DFT-PBE run on orthorhombic Co5FeMnPt (No. 47), uniaxial strain ε = -2% along [010] finished: atomic volume = 11.9 Å^3/atom
SevenNet-0 (machine-learned potential) run on quadruple perovskite CaCu3O12Ti4, +1.5% biaxial strain parallel to (001) finished: atomic volume = 10.6 Å^3/atom [observed: unstrained CaCu3O12Ti4 (Im-3): volume 10.01 Å³/atom (diffraction)]
DFT-PBEsol run on monoclinic AuCuHf4 (No. 12), -1% biaxial strain parallel to (001) finished: atomic volume = 18.9 Å^3/atom
DFT (LDA) run on bcc Mo finished: atomic volume = 15.1 Å^3/atom [observed: volume 15.57 Å³/atom (diffraction)]
AM05 run on orthorhombic VW3 (No. 65) finished: atomic volume = 15.1 Å^3/atom
DFT-PBE run on cubic FeMnO6Sr2 (No. 225), at 2.5 gigapascals finished: atomic volume = 11.3 Å^3/atom
GFN1-xTB (tight binding) run on W7Mo (C2/m), +0.5% biaxial strain in the (001) plane finished: atomic volume = 17.3 Å^3/atom
DFT-PBE run on cubic Fe (No. 225) (remark: doubtful) finished: atomic volume = 10.3 Å^3/atom [observed: Fe (Im-3m): volume 11.78 Å³/atom (diffraction)]
DFT (LDA) run on Pb4S3Te (R-3m) finished: atomic volume = 26.2 Å^3/atom
DFT-PBE run on tetragonal BaHf2O6Sr (No. 123), P4/mmm configuration, 67% heteroatomic pairs finished: atomic volume = 14.6 Å^3/atom
DFT-PBE run on monoclinic CoGeNiSi (No. 11), uniaxial strain ε = +0.75% along [001] finished: atomic volume = 12.8 Å^3/atom
LAK run on cubic Br3CsPb finished: atomic volume = 43.2 Å^3/atom [observed: volume 40.45 Å³/atom (diffraction)]
DFT-PBEsol run on paraelectric LiNbO3, at 9 gigapascals finished: atomic volume = 10.1 Å^3/atom [observed: LiNbO3 (R-3c) at ambient pressure: volume 10.29 Å³/atom (diffraction)]
DFT-PBE run on Mg3SeTe2 (C222) finished: atomic volume = 28.1 Å^3/atom
DFT (r2SCAN) run on tetragonal NbO6ScSr2 (No. 123) finished: atomic volume = 13.3 Å^3/atom
PBEsol+D3(BJ) run on InAlP2 (P-4m2), -0.5% uniaxial strain along [001] finished: atomic volume = 22.5 Å^3/atom
DFT-PBE run on TiMoCN (R3m) finished: atomic volume = 10.1 Å^3/atom
SevenNet-0 (machine-learned potential) run on rhombohedral ordered Ge0.2Si0.8 (No. 160), uniaxial strain ε = +3% along [0001] finished: atomic volume = 21.3 Å^3/atom
PBE+D3 run on anatase-type O2Sn (No. 141), uniaxial strain ε = +1% along [001] finished: atomic volume = 13.9 Å^3/atom [observed: unstrained O2Sn (P42/mnm): volume 11.91 Å³/atom (diffraction)]
MACE-MPA-0 (machine-learned potential) run on hexagonal ordered In0.5Ga0.5O (No. 194) finished: atomic volume = 13.4 Å^3/atom
DFT (LDA) run on tetragonal Ag2FLi2P (No. 99), at 10 gigapascals finished: atomic volume = 12.2 Å^3/atom
PBE+D3(BJ) run on monoclinic I2NbP2Sc (No. 6) finished: atomic volume = 26.8 Å^3/atom
DFT-PBE run on monoclinic Al4Be5Fe2 (No. 12), -3.6% biaxial strain parallel to (001) finished: atomic volume = 10.7 Å^3/atom
WC run on Al2PAs (R3m), +2.4% biaxial strain in the (0001) plane finished: atomic volume = 22.4 Å^3/atom
PET-MAD-S 1.6 (machine-learned potential) run on Al2PBi (R-3m) finished: atomic volume = 20.6 Å^3/atom
DFT (r2SCAN) run on cubic Se3W (No. 221) finished: atomic volume = 29.7 Å^3/atom
DFT-PBEsol run on orthorhombic AlInPSb (No. 25) finished: atomic volume = 27.0 Å^3/atom
SevenNet-l3i5+D3(BJ) (machine-learned potential) run on W4SeS7 (R3m), -1% biaxial strain in the (0001) plane finished: atomic volume = 17.3 Å^3/atom
DFT (r2SCAN) run on tetragonal NSiTi (No. 109) (remark: doubtful) finished: atomic volume = 11.4 Å^3/atom
DFT (LDA) run on HfSSe (P3m1) finished: atomic volume = 21.6 Å^3/atom
DFT-PBEsol run on trigonal CoCuIn (No. 156) finished: atomic volume = 14.0 Å^3/atom
DFT-PBE run on monoclinic Hf2O8TiZr (No. 3), uniaxial strain ε = +1.6% along [001] finished: atomic volume = 13.7 Å^3/atom